Computed values

[r²SCAN] Ti3Nb2Al3 (Immm): elastic constant (C11) = 156 GPa, elastic constant (C12) = 127 GPa, elastic constant (C13) = 100 GPa, elastic constant (C22) = 169 GPa, elastic constant (C23) = 96.7 GPa, elastic constant (C33) = 191 GPa
[r²SCAN] Ti8CoSb2 (C2/m, No. 12): sizes of spin moments (with spin-orbit coupling, Co) = 1.48 μB
[r2SCAN+rVV10] ZnB12H12 (P-1, No. 2): electron density of states mass = 4.0 m_e, effective density of conduction states at 300 K = 2e+20 per cm³, distance to the next conduction band = 0.00 eV, hole mass = 6.0 m_e, hole density of states mass = 11 m_e, effective density of valence states at 300 K = 9.2e+20 per cm³
[r2SCAN shifted to the HSE06 gap] RaRhF6 (R-3m): refractive index at 589 nm (across c) = 1.80, refractive index at 589 nm (along c) = 1.81
[r²SCAN] CuCoMn4S8 (F-43m, No. 216): elastic constant (C11) = 109 GPa, elastic constant (C12) = 66.3 GPa, elastic constant (C44) = 46.7 GPa
[r²SCAN] Bi2GaAlO6 (P2_1/c, No. 14): energy above hull = 80 meV/atom, cohesive energy = 4.74 eV/atom, density = 9.02 g/cm³, formation energy with spin-orbit coupling = -1.829 eV/atom
[r²SCAN] Hf2TiCu4Si4 (Immm, No. 71): reflectance (450 nm) = 52 %, reflectance (550 nm) = 51 %, reflectance (633 nm) = 50 %, reflectance (650 nm) = 49 %
[r2SCAN shifted to the HSE06 gap] beta-magnesium sulfate: refractive index at 589 nm (along a) = 1.59, refractive index at 589 nm (along b) = 1.57, refractive index at 589 nm (along c) = 1.59 [lab value: MgSO4 (orthorhombic): refractive index 1.56 (at 589 nm, 298 K); MgSO4 (orthorhombic, Cmcm): refractive index 1.56 (at 589 nm, single value)]
[r²SCAN] RbAu4In2 (I4/mcm, No. 140): volume = 23.7 Å³ per atom [lab value: volume 23.06 Å³/atom (293 K, diffraction)]
[r2SCAN+rVV10] AcGaS3 (C2/m, No. 12): distance to the next valence band = 0.02 eV
[r²SCAN] ZrTi2 (Cmcm, No. 63): colour CIELAB (L*) = 81, colour CIELAB (a*) = -1, colour CIELAB (b*) = 0.00, colour CIELAB (C*) = 1
[r2SCAN+rVV10] ScHBr2 (R3m): distance to the next valence band = 0.96 eV